DFT results

r2SCAN meta-GGA predicts that TmIrGe (space group Pnma) has a volume of 18.0 Å³/atom. r2SCAN+rVV10 predicts that tetragonal Sr2MgAu3Sb4 (strontium magnesium gold antimonide) (space group #115) has a volume of 26.0 Å³/atom. r2SCAN+rVV10 gives orthorhombic Rb2NaZnCl5 (rubidium sodium zinc chloride) (space group #36) a volume of 27.5 Å³/atom. r2SCAN meta-GGA predicts that monoclinic Li2ScNpSe4 (lithium scandium neptunium selenide) (space group #10) has a volume of 22.7 Å³/atom. r2SCAN+U predicts that monoclinic BaSr7Cu4Co4O24 (space group #8) has a volume of 11.4 Å³/atom. r2SCAN meta-GGA gives CaMn6P4 (space group P-6m2) a volume of 14.6 Å³/atom. r2SCAN meta-GGA predicts that MnPt12In3 (space group P4/mmm) has a volume of 15.9 Å³/atom. r2SCAN meta-GGA gives beta-Sm(BH4)3 a volume of 11.1 Å³/atom. r2SCAN meta-GGA gives orthorhombic Nd2Zn3Ge6 (neodymium zinc germanide) (space group #63) a volume of 19.7 Å³/atom. Experiment gives it a volume of 19.53 Å³/atom (293 K, diffraction). r2SCAN+rVV10 gives triclinic C9H12ClCuN5O6 (space group #2) a volume of 9.9 Å³/atom. r2SCAN meta-GGA gives tetragonal Ca-La-In compound CaLa12In3 (space group #123) a volume of 34.2 Å³/atom. r2SCAN meta-GGA predicts that tetragonal Pt2Ge (platinum germanide) (space group #129) has a volume of 15.9 Å³/atom.